Q: What does PBE0@PBE give for triclinic AlAs2Li3Mo2O14 [P-1, no. 2] (+2.4% uniaxial strain along [001], other dimensions held)?
A: The theoretical direct gap E_g,dir is 5.424 eV.

Q: What does DFT-r2SCAN give for CdSn4S2Te3 [I4mm] (at 1 GPa)?
A: The mean atomic volume is 28.4 Å3/atom.

Task: estimate the r²SCAN+D3(BJ) result for TeI2 [P42/mnm].
Answer: mean atomic volume 49.0 Å3/atom

Q: What does DFT-PBEsol give for Mn3AgN [P-4m2] (-2% biaxial strain in the (001) plane)?
A: The DOS near E_F (about ±0.4 eV) is 0.873 states/eV per atom, the largest atomic spin magnetic moment is 2.709 Bohr magnetons and the average of the two in-plane principal stresses (tension taken as positive) is -6.555 GPa.
In experiments on unstrained Mn3AgN (Pm-3m), the ordered moment is 3.1 μB (for Mn, at 4.2 K).

Task: estimate the DFT-PBEsol result for Sc2AlGaN4 [P3m1] (-2.4% uniaxial strain along [1-100]) (remark: doubtful).
Answer: directional harmonic mean hole mass ⟨1/m_h*⟩⁻¹ 5.069 m₀

Q: What does DFT-r2SCAN give for Hf3ZrN4 [C2/m] (-3% uniaxial strain along [010])?
A: The mean atomic volume is 11.5 Å3/atom.

Q: What does optB88-vdW give for orthorhombic MoReS3Se [Pmm2, no. 25]?
A: The DOS near E_F (about ±0.4 eV) is 0.444 states/eV per atom.

Q: What does DFT-r2SCAN give for monoclinic vanadium tin telluride (VSnTe4) [P2/m, no. 10] (remark: doubtful: it includes the strain energy of another functional's geometry)?
A: The formation energy per atom is -0.25 eV/atom.

Q: What does DFT-PBE give for orthorhombic hafnium zirconium titanium nitride (HfZrTi2N4) [Cmmm, no. 65] (+1.5% biaxial strain in the (001) plane)?
A: The mean atomic volume is 11.1 Å3/atom.

Q: What does GLLB-SC give for monoclinic Al3As2Sb [Cm, no. 8]?
A: The theoretical direct gap E_g,dir is 1.883 eV.

Q: What does HSE06@PBE give for cubic ordered Al0.25In0.75P [P-43m, no. 215] (-1% uniaxial strain along [110])?
A: The theoretical VBM–CBM gap is 1.96 eV.
Experimentally, Al0.25In0.75P (alloy, P63mc) has a band gap of 2.05 eV (nanostructure, 300 K, cathodoluminescence).

Task: estimate the DFT-PBEsol result for Pb2SnNbO6 [P4/mmm].
Answer: formation energy per atom -1.75 eV/atom

Q: What does GFN1-xTB (tight binding) give for SiSn [P63mc] (+1% biaxial strain in the (0001) plane)?
A: The mean atomic volume is 27.9 Å3/atom.

Q: What does DFT-PBE give for orthorhombic C3GeSnV3 [Pmm2, no. 25]?
A: The DOS near E_F (about ±0.2 eV) is 0.538 states/eV per atom.

Q: What does DFT-PBEsol give for body-centered cubic Nb?
A: The mean atomic volume is 17.5 Å3/atom.
Experiment gives it a volume of 17.98 Å³/atom (diffraction).

Q: What does rev-vdW-DF2 give for Ni3GeO4 [Cm] (-1% uniaxial strain along [001])?
A: The mean atomic volume is 9.8 Å3/atom.

Q: What does DFT-PBE give for trigonal aluminum gallium phosphide (Al5GaP6) [P31m, no. 157] (+0.8% biaxial strain in the (0001) plane) (remark: without LO-TO splitting)?
A: The maximum zone-center phonon frequency (no LO-TO splitting) is 419 cm-1.

Q: What does DFT (LDA) give for monoclinic ordered PbS0.5Se0.5 [C2/m, no. 12]?
A: The lowest ω_opt(Γ) (< 0 if imaginary) is 35.30 cm-1.

Q: What does Tersoff (force field) give for trigonal ordered Si0.5Ge0.5 [P3m1, no. 156] (+2% biaxial strain in the (0001) plane) (remark: without LO-TO splitting)?
A: The maximum zone-center phonon frequency (no LO-TO splitting) is 494 cm-1.
In the lab, Si0.5Ge0.5 (diamond-type random alloy, Fd-3m) shows a highest zone-centre phonon of 490 cm⁻¹ (film, 300 K, Raman scattering).

Q: What does WC give for cubic Ni [Fm-3m, no. 225]?
A: The magnetic moment per atom is 0.62 μB/atom.
In experiments on Ni (Fm-3m), the saturation moment per atom is 0.604 μB (fcc, 0 K).

Task: estimate the DFT-PBEsol result for MgZnO2 [P3m1] (-3% uniaxial strain along [11-20]).
Answer: mean atomic volume 11.7 Å3/atom

Task: estimate the SCC-DFTB (tight binding) result for rhombohedral Ag [R-3m, no. 166] (+3% uniaxial strain along [1-100]).
Answer: DOS near E_F (about ±0.2 eV) 0.347 states/eV per atom, average Fermi velocity 11.12 10⁵ m/s, total energy per atom referenced to zero strain 2.869 meV/atom and tension-positive uniaxial stress 1.281 GPa

Task: estimate the DFT-PBEsol result for TiSiO4 [I41md] (+1.5% biaxial strain in the (100) plane, other dimensions held).
Answer: directional harmonic mean hole mass ⟨1/m_h*⟩⁻¹ 1.631 m₀

Q: What does PBE+D3(BJ) give for tetragonal As2OSe2 [P4/nmm, no. 129]?
A: The mean atomic volume is 18.5 Å3/atom.

Q: What does DFT-PBEsol give for CdMnO2 [P3m1] (on the lattice of CdZnO2)?
A: The DOS near E_F (about ±0.4 eV) is 0.192 states/eV per atom, the spin polarization ratio near the Fermi energy is 51.54 % and the largest atomic spin magnetic moment is 4.334 Bohr magnetons.

Q: What does DFT-PBE give for trigonal B2In3N8Sc3 [P3m1, no. 156]?
A: The mean atomic volume is 13.2 Å3/atom.

Task: estimate the DFT-PBEsol result for rutile ZnF2 [P42/mnm].
Answer: lattice parameter along the a axis 4.711 Å, c lattice constant 3.132 Å, mass density 4.939 g/cc and average nearest-neighbor distance 2.023 Å
In experiments on it, a = 4.72, c = 3.14 Å (rutile) and the density is 4.95 g/cm³ (298 K).

Task: estimate the DFT-HSE06 result for orthorhombic AlB3N4 [Pmm2, no. 25].
Answer: theoretical VBM–CBM gap 3.90 eV

Q: What does DFT (LDA) give for orthorhombic ordered W0.5Mo0.5 [Cmmm, no. 65] (+4.5% biaxial strain in the (010) plane, other dimensions held)?
A: The average nearest-neighbor distance is 2.749 Å, the minimum first-shell coordination distance d_min of Mo is 2.749 Å and the maximum first-shell Mo–neighbour separation r_max is 2.835 Å.

Q: What does DFT-PBEsol give for monoclinic yttrium scandium gallium nitride (YSc5GaN7) [Cm, no. 8]?
A: The lattice parameter along the a axis is 10.55 Å, the unit-cell parameter b is 3.179 Å, the c lattice constant is 9.645 Å, the mass density is 4.979 g/cc, the average nearest-neighbor distance is 2.187 Å and the lattice parameter β (conventional cell) is 96.75 °.

Task: estimate the PET-OMAD-S (machine-learned potential) result for monoclinic AsO10PSb2 [C2, no. 5] (-0.75% uniaxial strain along [001]).
Answer: total energy per atom referenced to zero strain 0.495 meV/atom and tension-positive uniaxial stress -1.615 GPa

Q: What does GFN1-xTB (tight binding) give for face-centered cubic Pd?
A: The B_0 is 150 GPa.
In the lab, it shows a bulk modulus of 180 GPa (fcc).